DFT results

Compound, Space group, Case, Functional, Remark, Result, experiment
(010)-oriented monoclinic PtPdSi2 surface, No. 11, 7.1 Å film, DFT-PBEsol, -, surface energy 1.69 J m-2, -
cubic FeNi3O4, No. 221, -, revTPSS, not the ground state; doubtful: it includes the strain energy of another functional's geometry, formation enthalpy -0.65 eV per atom, -
LuAlB4, Cmmm, -, DFT-PBEsol, -, volume 9.6 Å³ per atom, "volume = 9.88 Å³/atom (298 K, diffraction)"
(11-20)-oriented hexagonal Ca2Cl3Br surface, No. 187, 7.1 Å film, PBE+D3(BJ), -, calculated band gap 4.14 eV, -
tetragonal Ba3SnO5, No. 140, -, DFT-PBEsol, -, K0 68 GPa, -
(100)-oriented tetragonal GaSb surface, No. 119, 13.9 Å film, DFT-PBE, -, mean density of states in a window of roughly ±0.2 eV centred on EF 0.450 states/eV per atom, -
orthorhombic HfTi2Ta3N6, No. 25, -, DFT-r2SCAN, -, formation enthalpy -1.47 eV per atom, -
TiPtSeS2Te, -, sheet, WC, doubtful: it includes the strain energy of another functional's geometry, mixing energy relative to isostructural TiPtSe3Te and TiPtS3Te sheets -16.22 meV per atom, -
rhombohedral Na5Li3HfO6, No. 146, -, DFT-PBE, -, formation enthalpy -1.92 eV per atom, -
hexagonal HfTiB4, No. 191, "v_Ti⁰ center, 24-atom cell, from the pure elements", SCAN, doubtful: it includes the strain energy of another functional's geometry, ΔEf 5.66 eV, -
(010)-oriented m-ZrO2 surface, -, 10.4 Å film, HSE06@PBE, -, ionization potential 4.77 eV, -
(11-20)-oriented trigonal HgCdSe2 surface, No. 156, 6.6 Å film, PBE+D4, -, EA 4.21 eV, -
hexagonal Hf3Sb, No. 194, -, DFT-PBE, -, mean density of states in a window of roughly ±0.2 eV centred on EF 1.200 states/eV per atom, -
rhodochrosite (MnCO3), R-3c, -, DFT-PBE, -, unit-cell edge length a 4.806 Å; c lattice constant 15.76 Å, "a = 4.777, c = 15.664 Å (calcite type (rhodochrosite), 299 K, X-ray diffraction)"
(010)-oriented monoclinic Ge2Sb2Te5 surface, No. 8, 6.1 Å film, DFT-PBE, -, EA 3.80 eV, -
tetragonal InGa2N3, No. 119, "Ge_Ga center, under +2% of biaxial strain in the (001) plane (on the ordered crystal's own axes), 1 in 10", DFT-PBEsol, -, unit-cell edge length a 3.348 Å; c lattice constant 13.83 Å; ⟨d⟩ from the doped site to its 4 NNs 1.913 Å; volume change per atom 0.638 %, -